Calculated properties

Cd<sub>4</sub>Zn<sub>2</sub>STe<sub>5</sub> [P1], Ga at the Zn position (site 1 of 2), 1 in 6 / PBEsol+D3(BJ) / calculated widest gap in the density of states around E<sub>F</sub>: 0.416 eV / calculated E<sub>LUMO</sub> − E<sub>HOMO</sub>: 0.000 eV
gold(III) phosphate (AuPO<sub>4</sub>) [C2/c], Pt at the Au position, 1 in 6 / HSE06 / calculated widest gap in the density of states around E<sub>F</sub>: 1.846 eV / calculated E<sub>LUMO</sub> − E<sub>HOMO</sub>: 1.846 eV / total magnetization of the cell: 1 μB / maximum local spin moment: 0.547 μB
AgS2 [P2/c], neutral Li interstitial, 24-atom cell / HSE06 / calculated widest gap in the density of states around E<sub>F</sub>: 1.310 eV / calculated E<sub>LUMO</sub> − E<sub>HOMO</sub>: 0.000 eV
Sn<sub>3</sub>Br<sub>2</sub>I<sub>4</sub> [P-3m1], Se at the Br position, 25% Se / HSE06 / calculated widest gap in the density of states around E<sub>F</sub>: 0.953 eV / calculated E<sub>LUMO</sub> − E<sub>HOMO</sub>: 0.143 eV / maximum local spin moment: 0.384 μB
LaAuO<sub>3</sub> [P2<sub>1</sub>/m], Co at the Au position, 1 in 6 / r2SCAN+rVV10 / calculated widest gap in the density of states around E<sub>F</sub>: 1.506 eV / calculated E<sub>LUMO</sub> − E<sub>HOMO</sub>: 1.506 eV
scheelite-type strontium molybdate [I4<sub>1</sub>/a], Ca at the Sr position, 1 in 8 / rSCAN / calculated widest gap in the density of states around E<sub>F</sub>: 4.062 eV / calculated E<sub>LUMO</sub> − E<sub>HOMO</sub>: 4.062 eV
Bi<sub>2</sub>InSe<sub>4</sub>I [C2/m] / HSE06 / calculated widest gap in the density of states around E<sub>F</sub>: 1.755 eV / calculated E<sub>LUMO</sub> − E<sub>HOMO</sub>: 1.755 eV
In4AlP3As2 [Cm] / rVV10 / calculated widest gap in the density of states around E<sub>F</sub>: 0.402 eV / calculated E<sub>LUMO</sub> − E<sub>HOMO</sub>: 0.402 eV
Sn3PO4F3 [R3], Si substituting for P, 1 in 4 / r2SCAN+rVV10+SOC / calculated widest gap in the density of states around E<sub>F</sub>: 3.842 eV / calculated E<sub>LUMO</sub> − E<sub>HOMO</sub>: 0.000 eV [expt.: Sn3PO4F3 (R3): optical gap = 4.31 eV (at room temperature, by diffuse reflectance, on a powder)]
chalcopyrite AgInS2 [I-42d], Se substituting for Ag, 1 in 8 / r2SCAN+rVV10 / calculated widest gap in the density of states around E<sub>F</sub>: 0.418 eV / calculated E<sub>LUMO</sub> − E<sub>HOMO</sub>: 0.418 eV [expt.: undoped AgInS2 (chalcopyrite, I-42d): band gap = 1.87 eV (direct)]
Sc<sub>3</sub>In<sub>3</sub>Ga<sub>2</sub>N<sub>8</sub> [Cm], neutral vacancy on the In sublattice (site 2 of 3), 48-atom cell / r2SCAN+rVV10 (remark: doubtful: the moment doesn't fit the electron count, so bands are partly filled on this k-mesh) / calculated widest gap in the density of states around E<sub>F</sub>: 1.405 eV / calculated E<sub>LUMO</sub> − E<sub>HOMO</sub>: 0.000 eV
CdHg<sub>2</sub>S<sub>3</sub> [C2], neutral vacancy on the Hg sublattice, 24-atom cell / DD-RSH-CAM / calculated widest gap in the density of states around E<sub>F</sub>: 2.301 eV / calculated E<sub>LUMO</sub> − E<sub>HOMO</sub>: 2.301 eV